## vanadium molybdenum oxide (VMo2O6) [No. 136]
r2SCAN+rVV10 results
bulk modulus K: 271 GPa

## Y3Cu2 intermetallic [No. 127], spin-orbit: if heavy
r2SCAN with the coupling to phonons results
γ (r2SCAN, with SOC correction if any): 17.13 mJ/(mol K²)

## Zr4CN [No. 109]
phonons alone in r2SCAN, at 300 K results
electron λ_mfp (300 K, r2SCAN, any SOC correction applied): 4.2 nm
r2SCAN electron-phonon resistivity at 300 K, SOC-corrected where applicable: 42.62 micro-ohm cm

## yttrium vanadium oxide (Y2VO5) [No. 15]
r2SCAN+U, with HSE06's ε∞ results
static dielectric constant: 15

## Ga2Te2Se [No. 9]
HSE06 hybrid DFT results
calculated band gap: 2.0 eV
measured: Ga2Te2Se (defect zincblende, vacancies without long-range order, F-43m): band gap = 1.27 eV (optical transmission and reflectance)

## Cu2ZnSiTe2S2 [C2]
a fit to the RPA's screening (on r2SCAN's bands) results
screening parameter: 1.25 Å⁻¹

## Ba5YO6 [C2/m]
r2SCAN, for the best-conducting or the mean polarisation results
energy of the first plasmon for the polarisation of highest conductivity or averaged over polarisations: 1.55 eV

## Ti3C2Sb [No. 194]
r2SCAN, from the optical spectrum results
Drude plasma frequency: 4.62 eV

## potassium indium telluride (KInTe2) [No. 140]
HSE06, of the electrons alone, at long wavelengths results
refractive index anisotropy (Δn): 0.419
refractive index: 2.511

## platinum gallium germanide (PtGaGe) [No. 216]
r2SCAN meta-GGA results
E_form: -0.5 eV per atom

## YIn(BO3)2 [No. 148], (10-14) slab
r2SCAN meta-GGA results
surface energy per unit area: 0.9 J m-2

## Ba3CuZn3 intermetallic [No. 12]
r2SCAN, from the optical spectrum results
Drude plasma frequency: 2.23 eV

## chalcopyrite CdSnP2, temperature: 300, mass of: Cd, mass: 65.4
Boltzmann equation in the hybrid HSE06, with Cd's mass set to 65.4 results
orientationally averaged κ_ph at T = 300 K from the BTE with HSE06 force constants and an artificial mass for one element: 27.62 W m-1 K-1
maximum directional κ_lat at T = 300 K from the phonon BTE with HSE06 force constants and an artificial mass for one element: 29.67 W m-1 K-1
HSE06 Boltzmann-transport lattice thermal conductivity κ_l along the poorest-conducting direction at 300 K after mass substitution on one element: 26.59 W m-1 K-1
ratio of maximum to minimum directional lattice thermal conductivity at 300 K from the Boltzmann transport equation with HSE06 and a modified atomic mass for one element: 1.12
HSE06-BTE mean phonon thermal conductivity κ_ph at 300 K with no isotope disorder and the mass of one element substituted: 29.24 W m-1 K-1
mean frequency-normalised phonon broadening at 300 K from HSE06 Boltzmann transport with one element's atomic mass artificially changed: 0.48 %

## SmScO3 [Pnma]
a photodiode's simulation (drift-diffusion, with HSE06's gap and AMSET on r2SCAN's bands) results
remark: for evenly absorbed light, since the calculation absorbs none
photodiode f_3dB: 1.79 GHz
photodiode saturation current density: 1520.9 A/cm²

## strontium samarium iron oxide (SrSmFeO4) [No. 107]
HSE06 hybrid DFT results
E_form: -2.7 eV per atom

## Ti4SiC2 [No. 63], wavelength: 633, thickness: 10
r2SCAN, for the best-conducting or the mean polarisation results
remark: above a zero of ε1 at 0.71 eV that is too damped to count
energy of the first plasmon for the polarisation of highest conductivity or averaged over polarisations: 18.34 eV